Computed values

With r2SCAN+rVV10, we obtain for Ag3 Mo1 Se4 [P-43m] a volume per atom of 29.0 Å^3/atom.
With r²SCAN, we obtain for As2 Ni5 O12 [C2/m] a largest atom-resolved magnetic moment of 1.37 Bohr magnetons, a saturation magnetization of 0.00 T, an abs((N_↑ − N_↓)/(N_↑ + N_↓)) at EF of 95 % and an energetic preference for ferromagnetism over the lowest-lying alternative ordering of -17 meV per magnetic atom.
With r²SCAN, we obtain for the (10-11) surface of NaRhTe2 [P-3m1] a surface formation energy of 0.52 J/m^2.
With diffusion Monte Carlo on cohesion (with LDA's fixed nodes), we obtain for BeSiP2 [I-42d] a cohesive energy E_coh from diffusion quantum Monte Carlo of 4.18 eV per atom.
With r²SCAN, we obtain for B2 Ba2 O5 [P2₁/c] a calculated E_gap of 4.62 eV.
Calculations on Na3LaO3 [Pm-3m] with G0W0 from r2SCAN (with r2SCAN's spin-orbit coupling added) yield a calculated direct QP gap (G₀W₀+SOC) of 2.63 eV and a calculated Eg,dir − Eg (G0W0+SOC) of 0.00 eV.
Calculations on O6 Si2 Zr1 [C2/c] (compare: mixture) with LDA against the same mixture relaxed again yield a LDA energy relative to the mixture of competing phases of 76 meV per atom.
With r²SCAN, we obtain for the (103) face of In5 Mg7 [P4/mmm] a surface formation energy of 0.66 J/m^2.
With the RPA on formation and cohesion (on r2SCAN's orbitals), we obtain for reidite (ZrSiO₄) an atomisation energy per atom within the random phase approximation (RPA) of 6.72 eV per atom.
Calculations on Mg3 S1 Se2 [Cc] with r²SCAN yield a density of 2.91 g/cm³, a formation energy with respect to competing phases of 18 meV per atom and a cohesive energy of the solid of 3.71 eV per atom.
Calculations on the (130) face of La3 Si1 Sn1 [Cmmm] with r²SCAN yield a surface formation energy of 0.92 J/m^2.
With r²SCAN, we obtain for the (010) surface of Na4LiF5 [Immm] a surface formation energy of 0.34 J/m^2.
With r²SCAN, we obtain for the (100) surface of ZnSc2O4 [Fd-3m] a surface formation energy of 1.25 J/m^2.
Calculations on Ca2 Pb1 Sn1 Te4 [P4/mmm] with HSE06 yield an electronic part of the relative permittivity (εel) of 15.82, a lowest optical phonon frequency at Γ of -46 cm^-1 and a highest phonon frequency at Γ with the non-analytical term correction of 174 cm^-1.
With r²SCAN, we obtain for perovskite LaInO₃ a volume per atom of 14.1 Å^3/atom. Measurements on it find a volume of 13.97 Å³/atom (295 K, diffraction).
Calculations on Li1 Ni1 O4 Sb1 [Imma] with r2SCANh yield a r²SCANh bandgap Eg of 2.73 eV and a difference between the direct and fundamental band gaps (r2SCANh) of 0.00 eV.
Calculations on ordered Sb₂Se₀.₇₅S₂.₂₅ [P-1] with r2SCAN+rVV10 yield a density of 4.91 g/cm³, a formation energy with respect to competing phases of 4 meV per atom and a cohesive energy of the solid of 3.22 eV per atom.
With spin-polarised G0W0 from r2SCAN, we obtain for Fe1 Nb1 O6 Zr1 [P4₂nm] a lowest empty d level relative to the conduction band minimum (G0W0 on top of r²SCAN) of 0.00 eV.
With PBEsol, we obtain for rock-salt ThSe a density of 10.20 g/cm³, a formation energy with respect to competing phases of -92 meV per atom and a DOS(EF) of 0.74 per eV per atom. Experiment gives ThSe (Fm-3m) a density of 10.16 g/cm³ (NaCl type, X-ray density, X-ray diffraction).
With r2SCAN+U, we obtain for Ba2 Ce1 Mn1 O5 [Cmc2₁] a net magnetic moment μ of 0.00 μB per atom.
Calculations on B3 MgTe with diffusion Monte Carlo on cohesion (with LDA's fixed nodes, against r2SCAN) yield a DMC correction to the cohesive energy of 0.07 eV per atom.
With r²SCAN, we obtain for Sb1 Ta1 Zr1 [I4/mmm] an incompressibility of 141 GPa.
With r2SCAN+rVV10, we obtain for the (012) face of Ba3 Nb2 O18 P4 [P-1] a surface formation energy of 0.61 J/m^2.
Calculations on I8 Rb2 Sr3 [C2/m] with r²SCAN yield a volume per atom of 52.9 Å^3/atom.
With HSE06, we obtain for Bi4 Si1 Te7 [P-3m1] a calculated minimum direct energy gap of 0.76 eV and a calculated band gap including spin-orbit coupling of 0.06 eV.
With r²SCAN, we obtain for Al3 Pt5 [Pbam] an elastic shear modulus of 71 GPa and an E of 192.6 GPa.
With r²SCAN, we obtain for Ru3 Zn1 Zr8 [P422] a first-step gravimetric H₂ capacity of 0.37 %.
With HSE06, we obtain for O3 Sc1 V1 [Ibca] a calculated E_gap of 2.52 eV.
With r²SCAN, we obtain for AgPtO2 [P2/m] a density of 10.31 g/cm³, a formation energy with respect to competing phases of 42 meV per atom and a cohesive energy of the solid of 4.00 eV per atom.
Calculations on As1 N1 Th1 [P2₁/m] with r²SCAN yield a net magnetic moment μ of 0.00 μB per atom.
Calculations on the (105) face of Ge1 Sc3 Se2 [Immm] with r²SCAN yield a work function of 3.28 eV.
Calculations on As2 In1 K2 Na1 [Ibam] with r2SCAN+rVV10 yield a density of 3.53 g/cm³, a formation energy with respect to competing phases of 9 meV per atom and a cohesive energy of the solid of 2.61 eV per atom. Experimentally, As2 In1 K2 Na1 (orthorhombic) has a density of 3.461 g/cm³ (calculated from X-ray cell).